alpha-LiAlO2 in R-3m, -1% uniaxial strain along [0001] by PBEsol → cell volume per atom 8.1 A^3/atom [experimental value: unstrained LiAlO2 (P41212): volume = 10.43 Å³/atom (345 K, diffraction)]
MoNbN2 in P-3m1 by PET-MAD-S 1.6 (machine-learned potential) → bulk modulus B 300 GPa
ordered Na0.5Li0.5S in P6_3/mmc, [1-100] axis strained by +1.6%, remaining dimensions unchanged by PBEsol → CBM effective mass 0.37 mₑ
ordered Sc0.5In0.5N in Pmm2 by PBEsol → cell volume per atom 11.9 A^3/atom
ordered Sn0.125Ge0.875 in P3m1 by PBEsol → cell parameter a 4.079 angstrom, c-axis lattice parameter 13.44 angstrom, calculated density 5.378 g cm⁻³, mean nearest-neighbour distance 2.482 angstrom
cerussite (PbCO3) in Pnma, on the lattice of CaCO3 by PBE → mean nearest-neighbour distance 1.516 angstrom, mean Pb-site bond distance (CN = 6) 2.474 angstrom
In (indium) in Fm-3m by SCAN → average DOS within approximately ±0.2 eV of the Fermi level 0.424 states/eV per atom, average Fermi velocity 15.33 10⁵ m/s
Al5ZrC6 in C2/m, shear strain of +4.5% between the [010] and [001] directions by r2SCAN → theoretical band gap E_g 0.00 eV
Sc5PtSb3 in P63/mcm by PBE → average DOS within approximately ±0.4 eV of the Fermi level 0.926 states/eV per atom
ordered Ga0.5Al1.5S3 in R3 by PBE → Debye temperature (elastic) 482.0 K
MnCrO4 in P2_1/m, uniaxial [001] strain of +0.8% by PBEsol → cell parameter a 4.593 angstrom, unit-cell parameter b 2.868 angstrom, c-axis lattice parameter 9.190 angstrom, calculated density 4.691 g cm⁻³, mean nearest-neighbour distance 1.881 angstrom, distance from oxygen to the closest atom in its first coordination shell 1.873 angstrom
Al3YB2N6 in Cm by LDA → theoretical band gap E_g 0.86 eV
cubic antiperovskite Ca3NAs by PBEsol → cell volume per atom 20.9 A^3/atom [experimental value: Ca3NAs (Pnma): volume = 21.54 Å³/atom (diffraction)]
Ge4C in Imma by PBEsol → E_f 0.63 eV per atom
GeBiSbSe4 in R3m, +0.75% (0001) biaxial strain by LDA → cell volume per atom 23.7 A^3/atom
ordered Cd0.5Zn0.5Te in R3m by HSE06@PBE → theoretical lowest direct bandgap 1.335 eV